First-principles data

At the r2SCAN+rVV10 level, the (101̄0) BaCu₂Zn₃ surface (No. 191) shows a surface energy of 0.9 J/m².
At the r2SCAN+rVV10 level, Bi₂₃Se₂₄Te₂₄W (No. 1) shows an E_form of -0.3 eV atom⁻¹.
According to r2SCAN, the (011̄4) BeRu₃V₂ surface (No. 164) has a surface energy of 3.3 J/m².
According to r2SCAN, Ag₂CdS₃SeSi (No. 1) has a volume per atom of 23 Å³ per atom.
At the r2SCAN, with the LDA for the positron level, NSc₂Zn (No. 63) shows a perfect-crystal positron annihilation lifetime of 160 ps.
In experiments on O8P2Zn3 (monoclinic), the formation enthalpy is -2900 kJ/mol. In experiments on O8P2Zn3 (C2/c), the volume is 12.80 Å³/atom (diffraction). At the a learned potential, on a structure that the potential relaxed and DFT didn't level, O₈P₂Zn₃ (No. 64) shows a volume of the MLFF-optimized structure without DFT optimization of 9.97 Å³ per atom, a MLIP formation energy (MLIP-relaxed structure, no DFT relaxation) of -2.242 eV atom⁻¹ and a ΔE_MLIP vs. competing phases (MLIP-relaxed, not DFT-relaxed) of 62 meV/atom.
At the HSE06 level, GeLiO₄Sc (No. 62) shows a computed smallest direct gap of 6.00 eV, a computed energy gap including spin-orbit interaction of 6.00 eV, a density ρ of 3.95 g/cm3 and an E_compound − E_competing phases of 10 meV/atom.
As measured, GeSe (Pnma) has a work function of 5.27 eV (photoemission). At the r2SCAN+D4 level, the (010) surface plane of GeSe (germanium selenide) (No. 63) shows a WF of 4.8 eV.
At the HSE06, as a correction to r2SCAN+rVV10 level, the (100) AlGaP₂ surface (No. 115) shows an IP_HSE06 of 5.96 eV and a depth of the HSE06 conduction band minimum below the vacuum level of 3.73 eV.
According to an optimally tuned hybrid (PBE-based), Ag₃BiSe₃ (No. 161) has a tuned fraction of short-range exact exchange of 25.1 % and a spatial spread of the Wannier orbital on which the hybrid functional is tuned of 3.25 Å².
At the HSE06 level, Ba16YAg8Sc7O32 (I4/mmm) shows a computed energy gap including spin-orbit interaction of 3.11 eV.
At the r2SCAN level, Ga₂GeMn₅ (No. 139) shows a volume per atom of 14 Å³ per atom.
According to r2SCAN+rVV10, the (101) surface of K2CuCl5 (I4mm) (remark: may be polar) has a surface energy of 0.2 J/m².
According to r2SCAN, Hf₂N₃Zr₂ (No. 166) has an E_form of -1.7 eV atom⁻¹.
At the r2SCAN level, O₇Sc₂Ti₂ (No. 12) shows a shear modulus of 65 GPa and an elastic modulus of 173 GPa.
According to r2SCAN, AgW23N48 (C2) has an E_form of -0.1 eV atom⁻¹.
At the vdW-DF-cx level, Nb₂PtTe₆ (No. 12) shows a density ρ of 8.26 g/cm3, an E_compound − E_competing phases of 32 meV/atom and a DOS at EF of 0.45 per eV per atom.
At the r2SCAN level, SrAg2GeS4 (I-42m) shows an E_form of -0.9 eV atom⁻¹.
According to G0W0 with spin-orbit coupling, Al₃InSb₄ (No. 215) has a computed band gap of 1.5 eV.
At the r2SCAN level, CdZn4O5 (Cmc21) shows an E_form of -1.5 eV atom⁻¹.
At the r2SCAN+rVV10 level, CaBi2Se4 (R-3m) shows an energy of exfoliation of 17.9 meV/Å².
According to r2SCAN, Ag₆Li₃Mg (No. 11) has a computed band gap of 0.0 eV.
According to r2SCAN, Co3Sn5Si (C2/m) (remark: the magnetic order is undecided) has a magnetization M of 0.2 μB/atom.
According to r2SCAN+U, ZrV3O9 (P-1) (remark: the magnetic order is undecided) has a magnetization M of 0.1 μB/atom.
At the r2SCAN+U+rVV10 level, Br₁₆Cl₈CrMo₇ (No. 8) shows an incompressibility of 14 GPa.
Measurements on BaV2O6 (C222) find a formation enthalpy of -2282 kJ/mol (298 K). At the r2SCAN level, BaV₂O₆ (barium metavanadate) (No. 62) shows an E_form of -2.8 eV atom⁻¹.
According to LDA, the (101) Ge₅Ti₆ surface (No. 72) has a surface energy of 2.0 J/m².
According to RPBE, the (001) B₄Mo₃Nb surface (No. 38) (slab: large) has an E_ads(H) from RPBE of -0.74 eV.
At the r2SCAN+D4 level, the (012) Cl₆Cu₂Zr surface (No. 1) shows a surface energy of 0.1 J/m².
According to r2SCAN, CrGe₁₅O₅₆Sc₁₆ (No. 166) has a density ρ of 5.16 g/cm3, an E_compound − E_competing phases of 7 meV/atom and a cohesive energy (E_coh) of 6.02 eV atom⁻¹.
According to r2SCAN, the (110) GaMn₂V surface (No. 225) has a surface energy of 1.7 J/m².
According to r2SCAN, Co₃Mn₅ (No. 229) has a density ρ of 7.69 g/cm3, an E_compound − E_competing phases of 71 meV/atom, a cohesive energy (E_coh) of 3.94 eV atom⁻¹ and a DOS at EF of 0.16 per eV per atom.